{"compound": "C6H16I2N2Pd", "space_group": "C2/c", "system": "at 3 GPa", "method": "rVV10", "volume [Å3/atom]": 9.4, "measured": "C6H16I2N2Pd (C2/c) at ambient pressure: volume = 10.84 Å³/atom (100 K, diffraction)"}
{"compound": "CdZnHfSe4", "space_group": "I-4", "method": "HSE", "volume [Å3/atom]": 28.5}
{"compound": "AgScInAl", "space_group": "Pmmm", "method": "SCAN+rVV10", "volume [Å3/atom]": 18.9}
{"compound": "In6O", "space_group": "R-3m", "method": "DFT-LDA", "volume [Å3/atom]": 29.5}
{"compound": "SrMgZn2Ga2", "space_group": "P-3m1", "method": "r²SCAN", "volume [Å3/atom]": 20.6}
{"compound": "C7H3F2N", "space_group": "P21/m", "method": "r2SCAN+D3(BJ)", "volume [Å3/atom]": 11.3, "measured": "volume = 11.80 Å³/atom (172 K, diffraction)"}
{"compound": "MgScBi", "space_group": "P4/nmm", "method": "GGA-PBEsol", "volume [Å3/atom]": 24.8}
{"compound": "WSnPt2S8", "space_group": "C2/m", "method": "GFN1-xTB (tight binding)", "volume [Å3/atom]": 20.3}
{"compound": "ZrTi7Au2Ag2", "space_group": "I4mm", "system": "+2.25% equibiaxial strain in (001)", "method": "r²SCAN", "volume [Å3/atom]": 17.8}
{"compound": "PdTeSe", "space_group": "P-3m1", "method": "rVV10", "volume [Å3/atom]": 23.5}
{"compound": "CeIr3", "space_group": "R-3m", "system": "uniaxial strain ∥ [11-20]: -0.8%", "method": "GGA-PBEsol", "volume [Å3/atom]": 17.4, "measured": "unstrained CeIr3 (R-3m): volume = 17.65 Å³/atom (diffraction)"}
{"compound": "RuMo3", "space_group": "P21/m", "method": "PET-OMat-S (machine-learned potential)", "volume [Å3/atom]": 15.5}
{"compound": "Li4Ba2SrCaP4", "space_group": "C2/m", "system": "+1.5% uniaxial strain along [100]", "method": "HSE", "volume [Å3/atom]": 23.0}
{"compound": "CoPtNi2Si4", "space_group": "I4mm", "system": "-2.4% equibiaxial strain in (001)", "method": "r2SCAN+rVV10+SOC", "volume [Å3/atom]": 11.6}
{"compound": "ordered Ta0.5Nb0.5Co2", "space_group": "P-3m1", "method": "r²SCAN", "volume [Å3/atom]": 13.0}
{"compound": "ordered Hf0.5Zr0.5Fe2", "space_group": "F-43m", "system": "uniaxial strain ∥ [001]: +2%", "method": "r2SCAN+rVV10", "volume [Å3/atom]": 14.7}
{"compound": "HfZr2VN4", "space_group": "C2", "system": "FM", "method": "GGA-PBEsol", "volume [Å3/atom]": 11.0}
{"compound": "alpha-UCdO4", "system": "+4.5% equibiaxial strain in (0001)", "method": "PBEsol+D3(BJ)", "volume [Å3/atom]": 12.5, "measured": "unstrained UCdO4 (Cmmm): volume = 14.09 Å³/atom (diffraction)"}
{"compound": "Y2AgCd", "space_group": "P4/mmm", "system": "+3.6% biaxial strain in the (001) plane", "method": "mBEEF", "volume [Å3/atom]": 26.1}
{"compound": "cubic SrNbO3", "system": "+0.8% equibiaxial strain in (111)", "method": "TM", "volume [Å3/atom]": 13.3, "measured": "unstrained SrNbO3 (Pnma): volume = 13.07 Å³/atom (diffraction)"}
{"compound": "BaPdSn2", "space_group": "Cmcm", "method": "GGA-PBEsol", "volume [Å3/atom]": 27.1}
{"compound": "orthorhombic TaNi3", "method": "SevenNet-l3i5 (machine-learned potential)", "volume [Å3/atom]": 12.3, "measured": "volume = 12.22 Å³/atom (diffraction)"}
{"compound": "Co3CuNi4", "space_group": "Cm", "system": "-3% equibiaxial strain in (001)", "method": "MACE-MPA-0 (machine-learned potential)", "volume [Å3/atom]": 10.6}
{"compound": "SnHfGe2", "space_group": "Pmc21", "method": "r²SCAN", "volume [Å3/atom]": 24.1}
{"compound": "K3Mg2F7", "space_group": "I4/mmm", "method": "r²SCAN", "volume [Å3/atom]": 13.7}
{"compound": "Ca3SbBrCl2", "space_group": "P4/mmm", "method": "revTPSS", "volume [Å3/atom]": 31.1}
{"compound": "TiNbN2", "space_group": "P4/mmm", "system": "-0.8% equibiaxial strain in (001)", "method": "vdW-DF-cx", "volume [Å3/atom]": 10.1}
{"compound": "C6H6BIO2", "space_group": "P-1", "system": "pressure: 1 GPa", "method": "HSE06+D3", "volume [Å3/atom]": 11.1, "measured": "C6H6BIO2 (P-1) at ambient pressure: volume = 12.37 Å³/atom (193 K, diffraction)"}
{"compound": "Ru3Co2Rh3", "space_group": "Pmm2", "method": "r²SCAN", "volume [Å3/atom]": 13.1}
{"compound": "1T-titanium(IV) sulfide", "method": "DFT-LDA", "volume [Å3/atom]": 17.2, "measured": "volume = 19.14 Å³/atom (diffraction)"}
{"compound": "SrCaMg2Cu4", "space_group": "P4/mmm", "system": "+2% uniaxial strain along [100]", "method": "GGA-PBEsol", "volume [Å3/atom]": 19.3}
{"compound": "MgZn3Hg2S6", "space_group": "P1", "method": "HSE", "volume [Å3/atom]": 22.2}